DFT results

Crystal & Symmetry & System & experiment & Method & Remark & Result \\
\hline
MgO & Fm-3m & - & zone-centre TO phonon 401 cm⁻¹ (295 K, from oscillator fit to reflectance, infrared reflectance) & DFT-LDA & - & TO phonon at Γ 408 cm⁻¹ \\
1:2 ordered perovskite barium magnesium tantalate & - & - & static permittivity 25 (ceramic, at 10 GHz) & DFT-LDA & - & static dielectric constant 28.2 \\
barium nickel tantalate & P-3m1 & - & - & revPBE & - & spin moment of Ni 1.61 μB \\
zinc-blende aluminum nitride & - & - & zone-centre TO phonon 655 cm⁻¹ (zincblende) & BEEF-vdW & - & TO phonon at Γ 639 cm⁻¹ \\
Co2SiO4 & Pnma & - & volume 10.57 Å³/atom (diffraction) & revTPSS & - & volume 10.5 Å³ per atom \\
AlB2-type uranium diboride & - & - & a = 3.131, c = 3.987 Å (AlB2 type) & r2SCAN+D4 & - & lattice constant a 3.075 Å; lattice constant c 4.038 Å \\
Al2Ca3Si3O12 & Ia-3d & - & refractive index 1.734 (grossular, at 589 nm, approximate) & HSE06 hybrid DFT & of the electrons alone, at long wavelengths & refractive index 1.72; birefringence 0.000 \\
L12 Rh3Th & - & - & formation enthalpy -241 kJ/mol (high-temperature direct synthesis calorimetry) & BEEF-vdW, with its ensemble's spread & - & formation energy -0.74 eV per atom \\
lithium gallium selenide & Pna2_1 & at the r²SCAN equilibrium geometry & band gap 3.34 eV (single crystal, 298 K) & LAK & - & calculated least direct gap 3.07 eV \\
cadmium telluride & - & - & highest zone-centre phonon 141 cm⁻¹ (Raman scattering) & rVV10 & without LO-TO splitting & highest zone-center phonon frequency 133 cm⁻¹ \\
ZnY2BaO5 & Pnma & - & a = 12.337, b = 5.709, c = 7.07 Å (powder X-ray Rietveld refinement, on the paper's own axes) & BLYP & - & lattice constant a 12.548 Å; lattice constant b 5.810 Å; lattice constant c 7.237 Å \\
inverse spinel NiFe2O4 & Imma & - & NiFe2O4 (alloy, Fd-3m): highest zone-centre phonon 705 cm⁻¹ (295 K, polarized Raman) & optB86b-vdW & without LO-TO splitting & highest zone-center phonon frequency 614 cm⁻¹ \\